Simulation summary

Al2O6ScY (P-3m1); MACE-MPA-0+D3(BJ) (machine-learned potential); volume per atom: 11.1 Å³ per atom
B1 silicon carbide; PBEsol; volume per atom: 8.3 Å³ per atom [observed: SiC (R3m): volume 10.33 Å³/atom (diffraction)]
BST50 (P4/mmm), -1% uniaxial strain along [001]; PBE; volume per atom: 12.5 Å³ per atom
Ag2PdSn (Pm), +1.6% uniaxial strain along [100]; PBEsol; volume per atom: 17.4 Å³ per atom